Al<sub>3</sub>P<sub>2</sub>As [I-4m2], +0.5% biaxial strain in the (001) plane | PBEsol (remark: without LO-TO splitting) | highest Γ-point phonon frequency: 433 cm-1
Sn<sub>2</sub>Al<sub>3</sub>CuZr<sub>3</sub> [P-62m] | PBEsol (remark: without LO-TO splitting) | highest Γ-point phonon frequency: 311 cm-1
NaGaGeO4 [I-4] | LDA (remark: doubtful: it relaxed to a cell whose proportions differ from the given one's by over 8%; without LO-TO splitting) | highest Γ-point phonon frequency: 796 cm-1
PtPd6Ag [Fm-3m] | SevenNet-l3i5 (machine-learned potential) (remark: without LO-TO splitting) | highest Γ-point phonon frequency: 184 cm-1
quaternary Heusler CoFeVSi | BEEF-vdW (remark: without LO-TO splitting) | highest Γ-point phonon frequency: 334 cm-1
Al4PSb3 [Amm2] | PBEsol (remark: without LO-TO splitting) | highest Γ-point phonon frequency: 370 cm-1
zirconium diselenide (ZrSe<sub>2</sub>) [P2<sub>1</sub>/m] | r2SCAN (remark: without LO-TO splitting) | highest Γ-point phonon frequency: 238 cm-1
Li<sub>5</sub>YF<sub>8</sub> [I-4m2] | r2SCAN (remark: without LO-TO splitting) | highest Γ-point phonon frequency: 560 cm-1
zinc sulfide (ZnS) [P3m1], +2% biaxial strain in the (10-10) plane | r2SCAN (remark: without LO-TO splitting) | highest Γ-point phonon frequency: 331 cm-1 [experiment: unstrained ZnS (F-43m): highest zone-centre phonon = 276.9 cm⁻¹ (inelastic neutron scattering at room temperature)]
lithium triniobate (LiNb<sub>3</sub>O<sub>8</sub>) [Cm], at 8 GPa | PBEsol (remark: without LO-TO splitting) | highest Γ-point phonon frequency: 986 cm-1
beta-Si3N4 [P63/m], at 3 GPa | PBEsol (remark: without LO-TO splitting) | highest Γ-point phonon frequency: 1055 cm-1 [experiment: Si3N4 (P63/m) at ambient pressure: highest zone-centre phonon = 1047 cm⁻¹ (Raman)]
half-Heusler PtHfGe, at 5 GPa | r2SCAN (remark: without LO-TO splitting) | highest Γ-point phonon frequency: 192 cm-1
ZnInScMg [Pmmm] | HSE06 (remark: without LO-TO splitting) | highest Γ-point phonon frequency: 267 cm-1
AlRuSc<sub>2</sub> [Fm-3m] | PBEsol (remark: without LO-TO splitting) | highest Γ-point phonon frequency: 322 cm-1
Al<sub>2</sub>InRe [I4/mmm] | HSE06 (remark: without LO-TO splitting) | highest Γ-point phonon frequency: 319 cm-1
Zr<sub>2</sub>MgSi [P4/mmm] | HSE06 (remark: without LO-TO splitting) | highest Γ-point phonon frequency: 328 cm-1